First-principles data

- BiIrO6Pb2 (space group R-3, No. 148): HSE06 volume per atom 14.4 Å³/atom
- AgPd3 (space group Cmmm, No. 65): TM volume per atom 15.2 Å³/atom
- HfMgRh4Zn2 (space group P4/mmm, No. 123), P4/mmm order with 33% unlike pairs: r2SCAN volume per atom 14.5 Å³/atom
- Ti2TaSe2Te4 (space group P3m1): r2SCAN+rVV10 volume per atom 26.6 Å³/atom
- Cu2ZnSnS4 (space group Pmn21): GAM volume per atom 21.3 Å³/atom [observed: Cu2ZnSnS4 (I-4): volume 20.02 Å³/atom (293 K, diffraction)]
- LiO8P3 (space group C2/m, No. 12): HSE06 (remark: doubtful: it relaxed to a cell whose proportions differ from the given one's by over 8%) volume per atom 12.1 Å³/atom
- InMg3N3 (space group P6_3/mmc, No. 194): PET-OMat-S (machine-learned potential) volume per atom 15.0 Å³/atom
- FeMn5 (space group P4/mmm, No. 123): SevenNet-l3i5 (machine-learned potential) volume per atom 10.7 Å³/atom
- Al3CuP2Se2 (space group P-4m2, No. 115): vdW-DF-cx volume per atom 21.5 Å³/atom
- Ag2As2BaCa (space group P-3m1, No. 164): r2SCAN volume per atom 24.9 Å³/atom
- C6H6N2O4S (space group Cc, No. 9): r2SCAN+D3(BJ) volume per atom 10.0 Å³/atom [observed: volume 10.65 Å³/atom (291 K, diffraction)]
- H6Rb3Re (space group Fm-3m, No. 225): PBEsol volume per atom 17.0 Å³/atom
- C6H6N4O2 (space group P-1), -1.5% biaxial strain in the (001) plane: PET-OMAD-S+D3(BJ) (machine-learned potential) volume per atom 8.7 Å³/atom [observed: unstrained C6H6N4O2 (P-1): volume 9.31 Å³/atom (153 K, diffraction)]
- HgMg5S4Se2 (space group P3m1, No. 156), -1.5% biaxial strain in the (11-20) plane: r2SCAN volume per atom 24.0 Å³/atom
- AgF6Tc (space group R-3, No. 148): SevenNet-l3i5 (machine-learned potential) volume per atom 16.8 Å³/atom
- NaVBr6 (space group F-43m): LDA+U volume per atom 28.7 Å³/atom
- AgGaO8Se2 (space group C2/m, No. 12), +2.4% uniaxial strain along [001]: r2SCAN volume per atom 13.6 Å³/atom
- La3Ni2Sn7 (space group Cmmm, No. 65): PBEsol volume per atom 24.0 Å³/atom
- CoSe2 (space group C2/m): GAM volume per atom 18.4 Å³/atom [observed: CoSe2 (Pa-3): volume 16.76 Å³/atom (diffraction)]
- double perovskite strontium copper tungstate, +0.75% biaxial strain in the (100) plane: r2SCAN volume per atom 12.6 Å³/atom [observed: unstrained Sr2CuWO6 (I4/m): volume 12.32 Å³/atom (diffraction)]
- hexagonal SrNiO3 (space group P63/mmc), at 9 GPa: PET-OMat-S (machine-learned potential) volume per atom 11.3 Å³/atom
- Ni5IrGe3 (space group Amm2): MACE-MPA-0 (machine-learned potential) volume per atom 12.4 Å³/atom
- S4Te2Ti3 (space group P3m1, No. 156): rev-vdW-DF2 volume per atom 21.4 Å³/atom
- Au7HfPt (space group Imm2, No. 44): SevenNet-0 (machine-learned potential) volume per atom 18.0 Å³/atom
- Zr2MnIr2NiAl2 (space group P-4m2): PET-OMat-S (machine-learned potential) volume per atom 15.2 Å³/atom
- AgCd2GaO4 (space group C2, No. 5): MACE-MPA-0 (machine-learned potential) volume per atom 15.6 Å³/atom
- C12H8N2Te4 (space group P-1, No. 2), +1% biaxial strain in the (001) plane: r2SCAN+D3(BJ) volume per atom 13.1 Å³/atom
- C16H20S2 (space group P-1, No. 2): vdW-DF3-opt2 volume per atom 8.9 Å³/atom
- cubic antiperovskite Ca3OSn: PBEsol volume per atom 21.8 Å³/atom [observed: volume 22.59 Å³/atom (diffraction)]
- beta-MoGe2 (space group I4/mmm), -1.5% uniaxial strain along [100]: PBEsol volume per atom 14.7 Å³/atom [observed: unstrained MoGe2 (Pnma): volume 15.65 Å³/atom (diffraction)]
- C2H6N10S2 (space group P-1), at 3 GPa: r2SCAN+D3(BJ)-ATM volume per atom 9.4 Å³/atom
- PbCdSn2S4 (space group P2/m): PBEsol volume per atom 23.2 Å³/atom